{"formula": "C2TaTi", "sg": "P4mm", "xc": "DFT-r2SCAN", "lattice constant a [Å]": 3.115, "unit-cell edge length c [Å]": 13.19, "density ρ [g/cm3]": 9.843, "mean nearest-neighbour distance [Å]": 2.162}
{"formula": "MgS3Zn2", "sg": "P3m1", "case": "external pressure of 0.5 GPa", "xc": "DFT-r2SCAN", "lattice constant a [Å]": 3.859, "unit-cell edge length c [Å]": 9.483, "density ρ [g/cm3]": 3.411, "mean nearest-neighbour distance [Å]": 2.344, "distance from magnesium to the closest atom in its first coordination shell [Å]": 2.394, "first-shell Mg bond distance (max.) [Å]": 2.443}
{"formula": "KRbLaYTe4", "sg": "P2/m", "case": "+1.6% biaxial strain in the (001) plane", "xc": "DFT-HSE06", "lattice constant a [Å]": 8.114, "unit-cell parameter b [Å]": 4.684, "unit-cell edge length c [Å]": 8.718, "density ρ [g/cm3]": 4.549, "mean nearest-neighbour distance [Å]": 3.280, "distance from lanthanum to the closest atom in its first coordination shell [Å]": 3.231}
{"formula": "anticotunnite lithium oxide", "case": "[100] axis strained uniaxially by -0.8%", "xc": "DFT-HSE06", "lattice constant a [Å]": 5.005, "unit-cell parameter b [Å]": 3.088, "unit-cell edge length c [Å]": 5.825, "density ρ [g/cm3]": 2.204, "mean nearest-neighbour distance [Å]": 1.936, "distance from oxygen to the closest atom in its first coordination shell [Å]": 1.934, "observed": "unstrained Li2O (Fm-3m): density 2.012 g/cm³ (given as specific gravity)"}
{"formula": "Ba3In2As3P", "sg": "C2", "case": "at 2 GPa", "xc": "DFT-HSE06", "lattice constant a [Å]": 14.15, "unit-cell parameter b [Å]": 10.97, "unit-cell edge length c [Å]": 7.073, "density ρ [g/cm3]": 5.430, "mean nearest-neighbour distance [Å]": 2.792, "distance from indium to the closest atom in its first coordination shell [Å]": 2.559}
{"formula": "Cd6SeTe5", "sg": "Cm", "case": "+2.25% (010) biaxial strain", "xc": "DFT-HSE06", "lattice constant a [Å]": 23.19, "unit-cell parameter b [Å]": 4.501, "unit-cell edge length c [Å]": 8.123, "density ρ [g/cm3]": 5.488, "mean nearest-neighbour distance [Å]": 2.804, "distance from selenium to the closest atom in its first coordination shell [Å]": 2.714}
{"formula": "In2Ga2PSb3", "sg": "Cm", "case": "at 3 GPa", "xc": "DFT-r2SCAN", "lattice constant a [Å]": 14.24, "unit-cell parameter b [Å]": 4.296, "unit-cell edge length c [Å]": 7.448, "density ρ [g/cm3]": 5.664, "mean nearest-neighbour distance [Å]": 2.524}
{"formula": "HfMgPd2", "sg": "Fm-3m", "xc": "DFT-r2SCAN", "lattice constant a [Å]": 6.477, "density ρ [g/cm3]": 10.16, "mean nearest-neighbour distance [Å]": 2.804, "distance from magnesium to the closest atom in its first coordination shell [Å]": 2.804, "first-shell Mg bond distance (max.) [Å]": 2.804}
{"formula": "C5Mo2Si2Ti", "sg": "R3m", "xc": "DFT-r2SCAN", "lattice constant a [Å]": 3.169, "unit-cell edge length c [Å]": 40.69, "density ρ [g/cm3]": 5.012, "mean nearest-neighbour distance [Å]": 1.940, "distance from titanium to the closest atom in its first coordination shell [Å]": 1.975, "first-shell Ti bond distance (max.) [Å]": 2.115}
{"formula": "Al4CoCu2Ir", "sg": "Cmm2", "xc": "DFT-r2SCAN", "lattice constant a [Å]": 5.019, "unit-cell parameter b [Å]": 7.961, "unit-cell edge length c [Å]": 5.108, "density ρ [g/cm3]": 7.910, "mean nearest-neighbour distance [Å]": 2.505}
{"formula": "FrLuSe2", "sg": "R-3m", "case": "+1.6% (10-10) biaxial strain", "xc": "DFT-r2SCAN", "lattice constant a [Å]": 4.162, "unit-cell edge length c [Å]": 25.90, "density ρ [g/cm3]": 7.038, "mean nearest-neighbour distance [Å]": 3.054, "distance from lutetium to the closest atom in its first coordination shell [Å]": 2.842, "first-shell Lu bond distance (max.) [Å]": 2.868}
{"formula": "BaLaS2F", "sg": "P4/nmm", "xc": "DFT-HSE06", "lattice constant a [Å]": 4.216, "unit-cell edge length c [Å]": 14.69, "density ρ [g/cm3]": 4.571, "mean nearest-neighbour distance [Å]": 2.691, "distance from lanthanum to the closest atom in its first coordination shell [Å]": 2.591, "first-shell La bond distance (max.) [Å]": 2.591}
{"formula": "Pt3SSe2Te3", "sg": "P3m1", "xc": "rVV10", "lattice constant a [Å]": 3.959, "unit-cell edge length c [Å]": 15.67, "density ρ [g/cm3]": 9.043, "mean nearest-neighbour distance [Å]": 2.637}
{"formula": "CdHgS2", "sg": "R3m", "case": "external pressure of 3 GPa", "xc": "DFT-HSE06", "lattice constant a [Å]": 4.115, "unit-cell edge length c [Å]": 40.24, "density ρ [g/cm3]": 6.368, "mean nearest-neighbour distance [Å]": 2.517, "distance from cadmium to the closest atom in its first coordination shell [Å]": 2.512, "first-shell Cd bond distance (max.) [Å]": 2.514}
{"formula": "HfO8Ti3", "sg": "P2/m", "xc": "DFT-r2SCAN", "lattice constant a [Å]": 4.648, "unit-cell parameter b [Å]": 3.032, "unit-cell edge length c [Å]": 9.305, "density ρ [g/cm3]": 5.700, "mean nearest-neighbour distance [Å]": 1.973, "lattice angle β of the conventional cell [deg]": 90.15}
{"formula": "Ag2Au", "sg": "I4/mmm", "case": "+1% (001) biaxial strain", "xc": "DFT-r2SCAN", "lattice constant a [Å]": 2.929, "unit-cell edge length c [Å]": 12.17, "density ρ [g/cm3]": 13.13, "mean nearest-neighbour distance [Å]": 2.896, "distance from gold to the closest atom in its first coordination shell [Å]": 2.902, "first-shell Au bond distance (max.) [Å]": 2.929}
{"formula": "Mg3O4Zn", "sg": "Pmm2", "xc": "DFT-r2SCAN", "lattice constant a [Å]": 3.479, "unit-cell parameter b [Å]": 4.220, "unit-cell edge length c [Å]": 6.020, "density ρ [g/cm3]": 3.801, "mean nearest-neighbour distance [Å]": 2.002}
{"formula": "Al3GaN4", "sg": "R3m", "case": "-1% (0001) biaxial strain", "xc": "DFT-r2SCAN", "lattice constant a [Å]": 3.081, "unit-cell edge length c [Å]": 30.62, "density ρ [g/cm3]": 4.089, "mean nearest-neighbour distance [Å]": 1.888, "distance from gallium to the closest atom in its first coordination shell [Å]": 1.916, "first-shell Ga bond distance (max.) [Å]": 1.956}
{"formula": "As2BeCsK2Rb", "sg": "R3m", "xc": "DFT-r2SCAN", "lattice constant a [Å]": 5.782, "unit-cell edge length c [Å]": 27.58, "density ρ [g/cm3]": 2.841, "mean nearest-neighbour distance [Å]": 2.916}
{"formula": "GaGe2Sb", "sg": "I-42d", "case": "at 4.5 GPa", "xc": "DFT-r2SCAN", "lattice constant a [Å]": 5.788, "unit-cell edge length c [Å]": 11.63, "density ρ [g/cm3]": 5.742, "mean nearest-neighbour distance [Å]": 2.464, "distance from antimony to the closest atom in its first coordination shell [Å]": 2.615, "first-shell Sb bond distance (max.) [Å]": 2.615}
{"formula": "CuLuSSe", "sg": "P3m1", "xc": "DFT-r2SCAN", "lattice constant a [Å]": 3.964, "unit-cell edge length c [Å]": 6.179, "density ρ [g/cm3]": 6.903, "mean nearest-neighbour distance [Å]": 2.406}
{"formula": "1T-PdSe2", "sg": "P-3m1", "case": "at 10 GPa", "xc": "DFT-PBEsol", "lattice constant a [Å]": 3.664, "unit-cell edge length c [Å]": 4.481, "density ρ [g/cm3]": 8.426, "mean nearest-neighbour distance [Å]": 2.475, "distance from palladium to the closest atom in its first coordination shell [Å]": 2.475, "first-shell Pd bond distance (max.) [Å]": 2.475, "observed": "PdSe2 (distorted pyrite-type orthorhombic, Pbca) at ambient pressure: density 6.77 g/cm³"}
{"formula": "In2GaTe3", "sg": "P-3m1", "case": "-2% biaxial strain in the (0001) plane", "xc": "DFT-r2SCAN", "lattice constant a [Å]": 4.235, "unit-cell edge length c [Å]": 10.83, "density ρ [g/cm3]": 6.733, "mean nearest-neighbour distance [Å]": 3.024, "distance from indium to the closest atom in its first coordination shell [Å]": 3.040, "first-shell In bond distance (max.) [Å]": 3.087}
{"formula": "beta-arsenic telluride", "case": "[0001] axis strained uniaxially by -1.5%", "xc": "r2SCAN+D3(BJ)", "lattice constant a [Å]": 4.057, "unit-cell edge length c [Å]": 29.25, "density ρ [g/cm3]": 6.367, "mean nearest-neighbour distance [Å]": 2.856, "distance from arsenic to the closest atom in its first coordination shell [Å]": 2.827, "first-shell As bond distance (max.) [Å]": 2.970, "observed": "unstrained As2Te3 (R-3m): a = 4.047, c = 29.492 Å (300 K, powder diffraction); unstrained As2Te3 (monoclinic, C2/m): density 6.25 g/cm³"}